Mg3Al2GeO8 (Cm), Al_Mg^× (site 3 of 3), periodic cell with 28 atoms; SOGGA; computed widest gap near the Fermi level 2.554 eV; computed gap between filled and empty levels 0.000 eV
alpha-Zn3BPO7, Fe_Zn (site 1 of 3), substituted fraction x = 1/12; DD-RSH-CAM; computed widest gap near the Fermi level 6.006 eV; computed gap between filled and empty levels 6.006 eV; net spin moment of the cell 4 μB; largest spin moment on one atom 3.669 μB
pyrite-type ZnO2, Pb_Zn, substituted fraction x = 1/16; DD-r²SCANH; computed widest gap near the Fermi level 5.138 eV; computed gap between filled and empty levels 5.138 eV [lab value: ZnO2 (Pa-3): band gap = 4.6 eV (nanostructure, optical absorption)]
In3Al3P5As (Pmm2); MN15; computed widest gap near the Fermi level 2.998 eV; computed gap between filled and empty levels 2.998 eV
CaZnTeO5 (C2/c); HSE06 hybrid DFT; computed widest gap near the Fermi level 3.869 eV; computed gap between filled and empty levels 3.869 eV
ZnN6 (C2), Au_Zn, 12.5% Au-doped; HSE06 hybrid DFT; computed widest gap near the Fermi level 2.466 eV; computed gap between filled and empty levels 1.530 eV; net spin moment of the cell 1 μB; largest spin moment on one atom 0.435 μB
Hg5O4Br2 (Ibam), neutral O vacancy, 44-atom cell; r2SCAN meta-GGA; computed widest gap near the Fermi level 1.018 eV; computed gap between filled and empty levels 1.018 eV
alpha-NiMoO4 (C2/m), Si_Ni (site 2 of 2), substituted fraction x = 1/4; DD-RSH-CAM (remark: doubtful); computed widest gap near the Fermi level 1.903 eV; computed gap between filled and empty levels 1.682 eV; net spin moment of the cell 4 μB; largest spin moment on one atom 1.799 μB [lab value: undoped NiMoO4 (C2/m): band gap = 2.2 eV]
lithium niobate-type ZnGeO3, Mn_Zn, substituted fraction x = 1/8; SOGGA (remark: doubtful); computed widest gap near the Fermi level 0.811 eV
CuMnGaS3 (P1), neutral Cu-on-S antisite (next to 2 Cu, 1 Ga and 1 Mn), 36-atom cell; DD-RSH-CAM (remark: doubtful); computed widest gap near the Fermi level 1.442 eV
Sc2Te3 (P-1), neutral Te vacancy (site 1 of 6), 40-atom cell; B3LYP (remark: doubtful: the moment doesn't fit the electron count, so bands are partly filled on this k-mesh); computed widest gap near the Fermi level 0.509 eV; computed gap between filled and empty levels 0.000 eV; net spin moment of the cell 1 μB; largest spin moment on one atom 0.141 μB
RbLiZnO2 (I-4m2); HSE06 hybrid DFT; computed widest gap near the Fermi level 3.928 eV; computed gap between filled and empty levels 3.928 eV